With r²SCAN+rVV10, we obtain for the (01-12) surface of ScInS3 (space group R3c) a surface energy per unit area of 0.67 J/m². With HSE06, we obtain for SnTe (space group Pnma) a calculated direct band gap of 0.95 eV. Experimentally, SnTe (rock salt, Fm-3m) has a band gap of 0.18 eV. With r2SCAN, we obtain for VCrC (space group P21212) a V/N of 10.2 A^3/atom. Calculations on SrMg2Bi2 (space group P-3m1) (temperature: 300) with HSE06 yield a lattice thermal conductivity (LTC) along the highest-LTC direction, HSE06-BTE, 300 K of 4.72 W/mK, an isotropic average of κl at 300 K in the absence of isotopic disorder (HSE06 Boltzmann transport calculation) of 4.69 W/mK, a 4ph share of the total scattering rate of heat-carrying phonons at 300 K (HSE06 phonon BTE) of 12.7 %, a mean free path above which phonons carry half of the heat at 300 K (Boltzmann transport, HSE06) of 33.6 nm, a HSE06 lattice thermal conductivity in the a direction at 300 K from the phonon BTE of 4.72 W/mK and a bb component of the lattice thermal conductivity tensor at 300 K (BTE with HSE06 force constants) of 4.72 W/mK. With the bands' velocities (r²SCAN, with PBEsol's spin-orbit correction), we obtain for TiW7 (space group P4/mmm) a r2SCAN plasma energy including any spin-orbit correction of 5.71 eV. With HSEsol, we obtain for ZnBeO2 (space group Pna21) a magnetization M of 0.00 μB per atom. With r2SCAN, we obtain for TlBa5I4 (space group I4/m) a rigidity modulus of 9 GPa and a Young's modulus of elasticity of 24 GPa. Calculations on the (100) surface of barium copper tin selenide (BaCu2SnSe4) (space group Ama2) with r2SCAN yield a surface energy per unit area of 0.45 J/m². Calculations on Pb4SiS6 (space group Cc) with r²SCAN+rVV10 yield a ΔHf of -0.66 eV atom⁻¹. Calculations on χ-Fe5C2(30-1) with r2SCAN yield a surface energy per unit area of 2.35 J/m². With r2SCAN, we obtain for Li2SrCu2P2 (space group R-3m) a magnetization M of 0.00 μB per atom. Calculations on KBa2As (space group P-3m1) with r2SCAN (remark: the magnetic order is undecided) yield a maximum local magnetic moment of 0.04 Bohr magnetons, a net magnetization of 0.04 T and a magnitude of the spin polarization at the Fermi level of 42 %. With HSE06, we obtain for Ca3Al2P4 (space group C2/c) a calculated direct band gap of 1.92 eV. With r2SCAN, we obtain for Sr3Bi2V3O14 (space group P-1) a magnetization M of 0.00 μB per atom. With r²SCAN+rVV10, we obtain for LaZn3As3 (space group Pnma) a r2SCAN Boltzmann-transport lattice thermal conductivity κl along the best-conducting direction at 300 K of 3.17 W/mK. Calculations on silicon(IV) sulfide (SiS2) (space group P21/c) with vdW-DF-cx yield a magnetization M of 0.00 μB per atom. Calculations on neodymium aluminum oxide perovskite (space group R-3c) with r2SCAN yield a V/N of 10.6 A^3/atom. As measured, NdAlO3 (R-3c) has a volume of 10.69 Å³/atom (diffraction). Calculations on BaSb2B2O7 (space group R32) with r2SCAN yield a V/N of 13.8 A^3/atom. Calculations on RbSrNb2O6(102) (space group P4/mmm) with r2SCAN yield a surface energy per unit area of 1.16 J/m². With r²SCAN+rVV10, we obtain for lanthanum orthotantalate (LaTaO4) (space group Cmc21) a ρ of 7.86 g/cm3, an energy above the convex hull of competing phases of -49 meV/atom and an atomisation energy per atom of 7.56 eV atom⁻¹. With r2SCAN, we obtain for Li5NCl2 (space group R-3m) (remark: without LO-TO splitting) an ω_max(Γ) of 666 cm⁻¹. Calculations on the (010) surface of SbSe2 (space group Cmc21) with r²SCAN+rVV10 yield a surface energy per unit area of 0.26 J/m². Calculations on Li3PaO4 (space group I4/mmm) (temperature: 50) with HSE06 yield a BTE-predicted c-direction phonon thermal conductivity κph at 50 K in HSE06 of 3.11 W/mK. With r²SCAN+rVV10, we obtain for LiSc4O5 (space group I4/m) an optical transmission window width above the lowest-energy plasmon of 3.26 eV, a width of the hyperbolic energy window of 0.00 eV, a C* of 6, a lightness index L* of 91, an a* of -1 and a b* value of 6. With r2SCAN, we obtain for Ga2TeSe2 (space group Cc) a ΔHf of -0.58 eV atom⁻¹. With r²SCAN with the coupling to phonons, we obtain for Ba12Pt5Ag (space group C2/m) an electronic heat capacity coefficient γel (r2SCAN functional) of 26.51 mJ/(mol K²). Calculations on Sr3Zn2Bi4 (space group C2/m) with r²SCAN, from the optical spectrum yield a free-carrier plasma frequency ωp of 1.98 eV. With r2SCAN, we obtain for TbPdAs (space group Pnma) (remark: 4f levels left out) a calculated band gap Eg of 0.00 eV. Calculations on the (20-21) surface of V2AlN (space group P63/mmc) with r2SCAN yield a surface energy per unit area of 1.99 J/m². With r2SCAN, we obtain for PbTi3O7(100) (space group P21/m) a surface energy per unit area of 0.64 J/m². Calculations on Ti6Sn2O (space group I4/mmm) (no spin) with r2SCAN yield a ρ of 6.26 g/cm3, an atomisation energy per atom of 5.05 eV atom⁻¹ and a density of states at the Fermi level of 0.668 per eV per atom. Calculations on the (110) surface of Zr2Co (space group I4/mcm) with r2SCAN yield a surface energy per unit area of 1.90 J/m².